First-principles data

Crystal & Space group & System & Functional & Calculated band-gap energy [eV] & measured \\
\hline
Sr2NiCu & P63/mmc & (10-10) surface, 7.2 Å film & hybrid DFT (HSE06) & 0.00 & - \\
BiCu$_2$Sc$_2$ & P4/mbm, tetragonal & (101) surface plane, film thickness 6.7 Å & hybrid DFT (HSE06) & 0.00 & - \\
Co$_3$Ti$_2$Si & P6$_3$/mmc, hexagonal & (10$\bar{1}$0) surface plane, film thickness 12.4 Å & hybrid DFT (HSE06) & 0.00 & - \\
α-SnSe & Pnma, orthorhombic & 2D slab, 1L & r2SCAN+rVV10 & 1.36 & SnSe (alpha phase monolayer, staggered black-phosphorus type, Pnma): band gap = 2.12 eV (monolayer, film, 4.2 K, scanning tunneling spectroscopy) \\
RuPdGa2 & Cmmm & - & SG4 & 0.00 & - \\
NiFeGe & P$\bar{6}$2m, hexagonal & - & r2SCAN+rVV10 & 0.00 & - \\
Cd$_4$Rh$_3$Pd$_5$Ba$_4$ & Cm, monoclinic & - & DFT (PBEsol) & 0.00 & - \\
Ta$_8$B$_3$P & P422, tetragonal & - & SCAN+rVV10 & 0.00 & - \\
NiK$_2$Te$_2$ & C2/m, monoclinic & - & hybrid DFT (HSE06) & 1.27 & - \\
Zr3AlN & Cmcm & (110) surface, 9.6 Å film & DFT (r2SCAN) & 0.00 & - \\
CrB-type SrGe & Cmcm, orthorhombic & (001) surface plane, film thickness 14.5 Å & vdW-DF3-opt2 & 0.00 & - \\
BiGaTeO6 & P312 & (11-20) surface, 7.8 Å film & HSEsol+SOC & 3.28 & bulk BiGaTeO6 (P312): band gap = 3.49 eV (298 K, UV-vis diffuse reflectance) \\
ordered LaSe$_{0.5}$S$_{0.5}$Te$_2$ & Amm2, orthorhombic & 2D slab, 2 ML & optB88-vdW & 0.00 & - \\
PtMo & P4/mmm, tetragonal & (101) surface plane, film thickness 11.3 Å & r2SCAN+SOC & 0.00 & - \\
Cu$_3$Ni$_2$Pt & P3m1, trigonal & (11$\bar{2}$0) surface plane, film thickness 3.9 Å & HISS & 0.00 & - \\
VHfGe & P4/nmm, tetragonal & (001) surface plane, film thickness 7.2 Å & r2SCAN+SOC & 0.00 & - \\
PtCoZr$_4$ & I422, tetragonal & (100) surface plane, film thickness 13.0 Å & hybrid DFT (HSE06) & 0.00 & - \\
Pb$_2$FeLiO$_6$ & - & film with its surfaces parallel to the (010) planes, film thickness ~8 Å, plane indexed on the ordered lattice, Sn replacing the outermost Pb atoms & DFT (PBEsol) & 0.00 & - \\
AlNi$_2$Hf$_2$Sb & I$\bar{4}$2d, tetragonal & - & HISS+SOC & 0.53 & - \\
ordered Hg$_{0.5}$Zn$_{0.5}$O & R$\bar{3}$m, rhombohedral & (11$\bar{2}$0) surface plane, film thickness 4.8 Å & hybrid DFT (HSE06) & 2.84 & - \\
MgNi4As2 & P42/mnm & (001) surface, 5.5 Å film & DFT (r2SCAN) & 0.00 & - \\
Mo$_4$W$_2$Ta$_2$Ti & C2/m, monoclinic & - & r2SCAN+SOC & 0.00 & - \\
ZrScPSe & R3m, rhombohedral & (11$\bar{2}$0) surface plane, film thickness 3.7 Å & v2-sregTM & 0.00 & - \\
Pt2Cu & P63/mmc & (0001) surface, 19.7 Å film & hybrid DFT (HSE06) & 0.00 & - \\
Sr4Ti2MoRuO12 & I4/mmm & - & OFR2 & 0.56 & - \\
Mo$_2$W$_3$Nb & P4/mmm, tetragonal & (101) surface plane, film thickness 12.0 Å & DFT (r2SCAN) & 0.00 & - \\
Pd2GaS3 & Cm & - & DFT (r2SCAN) & 0.00 & - \\
MgPtAgGa & F-43m & - & hybrid DFT (HSE06) & 0.00 & - \\
KCNS & Pbcm, orthorhombic & (010) surface plane, film thickness 16.4 Å & vdW-DF-C09 & 4.09 & - \\
InSrP & Pnma, orthorhombic & (100) surface plane, film thickness 11.1 Å & hybrid DFT (HSE06) & 0.00 & - \\
TiHfSi & P$\bar{6}$2m, hexagonal & (10$\bar{1}$0) surface plane, film thickness 18.0 Å & hybrid DFT (HSE06) & 0.00 & - \\
Al$_3$CuAu$_2$Hf$_3$ & P$\bar{6}$2m, hexagonal & (10$\bar{1}$0) surface plane, film thickness 17.5 Å & HISS & 0.00 & - \\